PBEsol run on monoclinic WMo7N12 (Cm, No. 8), compare: mixture finished: volume in PBEsol = 9.82 Å³ per atom, formation energy in PBEsol = -0.587 eV per atom
PBEsol run on tetragonal SrCN2 (I4/mcm, No. 140), compare: structure finished: volume in PBEsol = 13.61 Å³ per atom, formation energy in PBEsol = -0.850 eV per atom [lab value: SrCN2 (R-3m): volume = 17.12 Å³/atom (293 K, diffraction); SrCN2 (phase not stated): formation enthalpy = -72.5 kcal/mol (298 K)]
PBEsol run on Si2(CN2)N2 (Aea2), compare: mixture finished: volume in PBEsol = 13.36 Å³ per atom, formation energy in PBEsol = -0.728 eV per atom
PBEsol run on trigonal Cr2N (P-31m, No. 162), compare: mixture finished: volume in PBEsol = 9.34 Å³ per atom, formation energy in PBEsol = -0.536 eV per atom, largest moment on an atom in PBEsol = 0.00 μB [lab value: volume = 9.97 Å³/atom (diffraction), formation enthalpy = -25.2 kcal/mol (hexagonal)]